## bismuth telluroiodide (No. 156)
rVV10 results
volume per atom: 39 Å^3/atom

## RuAlCl$_{6}$ (No. 166), uniaxial strain ∥ [0001]: +1%
r²SCAN+rVV10 results
remark: not the ground state
volume per atom: 30 Å^3/atom

## KNi$_{2}$Se$_{2}$ (No. 139), at 8 GPa
mBEEF results
volume per atom: 18 Å^3/atom
experimental value: KNi2Se2 (I4/mmm) at ambient pressure: volume = 20.49 Å³/atom (300 K, diffraction)

## MgBe$_{2}$ZnS$_{4}$ (No. 111), under biaxial strain of +1% in the (001) plane
r²SCAN results
volume per atom: 18 Å^3/atom

## Cs$_{3}$OI (No. 221)
MACE-MPA-0 (machine-learned potential) results
volume per atom: 42 Å^3/atom

## tetragonal PbTiO3 (P4mm), -1.2% uniaxial strain along [100]
r²SCAN results
volume per atom: 13 Å^3/atom
experimental value: unstrained PbTiO3 (P4mm): volume = 12.67 Å³/atom (158 K, diffraction)

## Pb$_{5}$C$_{2}$Ge$_{3}$ (No. 160), at 4 GPa
MACE-MPA-0 (machine-learned potential) results
volume per atom: 25 Å^3/atom

## Pb$_{2}$SnS$_{2}$Te (No. 156)
GGA-PBEsol results
volume per atom: 27 Å^3/atom